DFT results

| Formula | Symmetry | System | Functional | Remark | Result | experiment |
|---|---|---|---|---|---|---|
| K2H6PbO6 | R-3 | In substituting for Pb, 1 in 4 | LMBJ | - | calculated widest gap in the density of states around E$_{F}$ 3.654 eV; calculated gap between the highest occupied and lowest unoccupied levels 0.000 eV | - |
| Li$_{3}$LuBr$_{6}$ | C2, No. 5 | - | hybrid DFT (HSE06) | - | calculated widest gap in the density of states around E$_{F}$ 5.805 eV; calculated gap between the highest occupied and lowest unoccupied levels 5.805 eV | - |
| Y$_{2}$ScN$_{3}$ | Immm, No. 71 | - | hybrid DFT (HSE06) | - | calculated widest gap in the density of states around E$_{F}$ 1.024 eV; calculated gap between the highest occupied and lowest unoccupied levels 1.024 eV | - |
| zinc-blende CdSe | F$\bar{4}$3m, No. 216 | - | hybrid DFT (HSE06) | - | calculated widest gap in the density of states around E$_{F}$ 1.475 eV; calculated gap between the highest occupied and lowest unoccupied levels 1.475 eV | band gap = 1.7 eV (zincblende, 300 K) |
| ordered Ga$_{0.875}$Al$_{0.125}$P | Pm, No. 6 | neutral Ga-site vacancy (site 3 of 5), 32 atoms/cell | HLE16 | - | calculated widest gap in the density of states around E$_{F}$ 1.347 eV; calculated gap between the highest occupied and lowest unoccupied levels 0.439 eV | - |
| K3YCl6 | R-3 | Se substituting for Cl, 1 in 24 | hybrid DFT (HSE06) | - | calculated widest gap in the density of states around E$_{F}$ 3.127 eV; calculated gap between the highest occupied and lowest unoccupied levels 1.749 eV; total spin magnetic moment of the cell 1 μ_B; max. atomic spin moment m$_{s}$ 0.698 μ_B | - |
| CuInS$_{2}$ | R3m, No. 160 | neutral S-site vacancy (next to 1 Cu and 3 In), 28 atoms/cell | r²SCAN+rVV10 | - | calculated widest gap in the density of states around E$_{F}$ 0.218 eV; calculated gap between the highest occupied and lowest unoccupied levels 0.000 eV | undoped CuInS2 (phase not stated): band gap = 1.45 eV (photocathode material) |
| In3Al2N5 | I-4m2 | neutral Al vacancy, 50-atom cell | DFT (LDA) | doubtful | calculated widest gap in the density of states around E$_{F}$ 0.408 eV | Al0.40In0.60N (alloy, P63mc): optical gap = 2.3 eV (film, 298 K, apparent gap, high residual carrier concentration, optical transmittance) |
| SrH$_{4}$O$_{2}$I$_{2}$ | C2/m, No. 12 | neutral O self-interstitial, 27 atoms/cell | PBEsol0 | - | calculated widest gap in the density of states around E$_{F}$ 4.905 eV; calculated gap between the highest occupied and lowest unoccupied levels 4.905 eV | - |
| Cu2ZnSnSe4 | I-42m | - | hybrid DFT (HSE06) | doubtful | calculated widest gap in the density of states around E$_{F}$ 0.626 eV | Cu2ZnSnSe4 (kesterite, I-4): band gap = 1.0 eV (approximate value) |
| orthorhombic MgSiN2 | Pna21 | Ge substituting for N (site 2 of 2), 1 in 16 | RS-DDH | doubtful | calculated widest gap in the density of states around E$_{F}$ 2.019 eV | undoped MgSiN2 (Pna21): band gap = 5.6 eV (X-ray emission and absorption) |
| Cs$_{2}$Zn$_{3}$S$_{4}$ | Ibam, No. 72 | neutral Zn-site vacancy (site 1 of 2), 36 atoms/cell | DD-r²SCANH | - | calculated widest gap in the density of states around E$_{F}$ 3.420 eV; total spin magnetic moment of the cell 2 μ_B; max. atomic spin moment m$_{s}$ 0.390 μ_B | - |
| Sb$_{2}$Se$_{2}$Te | R$\bar{3}$m, No. 166 | W incorporated on the Sb sublattice, on 1 of 14 sublattice sites | DFT (LDA) | doubtful | calculated widest gap in the density of states around E$_{F}$ 0.209 eV | - |
| Ba$_{2}$VO$_{4}$ | P2$_{1}$/c, No. 14 | - | hybrid DFT (HSE06) | doubtful | calculated widest gap in the density of states around E$_{F}$ 2.572 eV | - |
| CaV$_{2}$O$_{5}$ | Pmmn, No. 59 | In incorporated on the vanadium sublattice, on 1 of 8 sublattice sites | hybrid DFT (HSE06) | not the ground state; doubtful | calculated widest gap in the density of states around E$_{F}$ 1.860 eV | - |
| AgAlO$_{2}$ | Pna2$_{1}$, No. 33 | Ga incorporated on the Ag sublattice, doped with 25% gallium | DFT (LDA) | - | calculated widest gap in the density of states around E$_{F}$ 1.084 eV; calculated gap between the highest occupied and lowest unoccupied levels 1.084 eV | undoped AgAlO2 (Pna21): band gap = 2.83 eV |
| Ti2PtNiGe2 | P-4m2 | neutral Ni vacancy, 24-atom cell | hybrid DFT (HSE06) | - | calculated widest gap in the density of states around E$_{F}$ 0.242 eV; calculated gap between the highest occupied and lowest unoccupied levels 0.242 eV | - |
| Li4OBr2 | I4/mmm | Pt substituting for Li (10-fold site), 1 in 36 | rMS-RPBEl | - | calculated widest gap in the density of states around E$_{F}$ 3.663 eV; calculated gap between the highest occupied and lowest unoccupied levels 0.250 eV | - |
| ordered In$_{0.5}$Ga$_{0.5}$N | Amm2, No. 38 | neutral In antisite on the Ga site (site 1 of 2), 32 atoms/cell | DFT-PBEsol | - | calculated widest gap in the density of states around E$_{F}$ 0.274 eV; calculated gap between the highest occupied and lowest unoccupied levels 0.274 eV | In0.5Ga0.5N (alloy, wurtzite, P63mc): band gap = 1.75 eV (film, 295 K, optical absorption) |
| Mg$_{2}$CdZn$_{2}$O$_{5}$ | C2, No. 5 | In incorporated on the Cd sublattice, on 1 of 4 sublattice sites | hybrid DFT (HSE06) | - | calculated widest gap in the density of states around E$_{F}$ 2.626 eV; calculated gap between the highest occupied and lowest unoccupied levels 0.000 eV | - |
| NbV$_{2}$Al | Fm$\bar{3}$m, No. 225 | - | hybrid DFT (HSE06) | - | calculated widest gap in the density of states around E$_{F}$ 1.290 eV; calculated gap between the highest occupied and lowest unoccupied levels 1.290 eV; max. atomic spin moment m$_{s}$ 2.446 μ_B | - |
| Pb$_{4}$Cd$_{3}$SnSe$_{8}$ | Pm, No. 6 | neutral Se-site vacancy (site 5 of 8), 32 atoms/cell | r²SCAN+rVV10 | - | calculated widest gap in the density of states around E$_{F}$ 0.565 eV; calculated gap between the highest occupied and lowest unoccupied levels 0.565 eV | - |
| ordered Ge$_{0.8}$Si$_{0.2}$ | C2/m, No. 12 | - | DFT (r2SCAN) | - | calculated widest gap in the density of states around E$_{F}$ 0.640 eV; calculated gap between the highest occupied and lowest unoccupied levels 0.640 eV | Ge0.8Si0.2 (diamond, random alloy, Fd-3m): band gap = 0.85 eV (300 K) |
| wurtzite ZnSe | P63mc | Pt substituting for Zn, 1 in 18 | DFT-PBEsol | - | calculated widest gap in the density of states around E$_{F}$ 0.386 eV; calculated gap between the highest occupied and lowest unoccupied levels 0.000 eV | ZnSe (P63mc): band gap = 2.87 eV (at 15 K, by transmission spectroscopy, on a single crystal) |